Calculations on CoPt3GeSi3 (space group Pm) with PBE yield an atomic volume of 14.8 Å³/atom. With HSE06@PBE, we obtain for Be10ZnCdO12 (space group P1) (+3% biaxial strain in the (010) plane, other dimensions held) a calculated smallest direct gap of 4.660 eV. Calculations on a sheet of GaS (gallium monosulfide) (lattice fixed to that of GaSe) with HSE06@PBE yield a conduction band minimum below the vacuum level of 4.48 eV. With LDA, we obtain for Ga3In4Ba (space group P4/mmm) an atomic volume of 24.3 Å³/atom. Calculations on TaZrSi2 (space group P2_1/m) with PBEsol yield an electronic density of states near the Fermi level (within about 0.2 eV) of 0.441 states/eV per atom. Calculations on CoKGe3O8 (space group C2) with r²SCAN yield a maximum local spin moment of 3.000 Bohr magnetons. With PET-MAD-S 1.6 (machine-learned potential), we obtain for Zr2Si3C5 (space group R3m) (remark: without LO-TO splitting) an ω_max(Γ) of 841 cm^-1. With PBE, we obtain for half-Heusler FeTaSb (space group F-43m) (remark: without LO-TO splitting) an ω_max(Γ) of 266 cm^-1. With PBE, we obtain for Ni5V3C2 (space group P4/mbm) a heat of formation of 0.14 eV/atom. Calculations on YSi2NbO8 (space group I-4) (+0.75% biaxial strain in the (100) plane) with PBE yield a harmonic mean of the directional hole effective masses of 1.488 m_0. Calculations on AlGaBi4Sb6 (space group Pm) with r²SCAN yield an atomic volume of 32.3 Å³/atom. With WC, we obtain for MnP-type palladium monosilicide an electronic density of states near the Fermi level (within about 0.4 eV) of 0.280 states/eV per atom. Calculations on NbW2Mo (space group Pm) with PBEsol yield an atomic volume of 16.0 Å³/atom. With PW91, we obtain for AgCuS (space group Pnma) a calculated smallest direct gap of 0.563 eV. When AgCuS (room-temperature orthorhombic (beta), Cmc21) is measured, the band gap is 1.25 eV (powder, 300 K, diffuse reflectance). Calculations on AgPt3Au2 (space group C2) with PBEsol yield an atomic volume of 15.9 Å³/atom. With PET-OMat-S (machine-learned potential), we obtain for Ni6Pd (space group Immm) a lowest Γ-point phonon frequency excluding acoustic modes (imaginary reported as negative) of 85.54 cm^-1.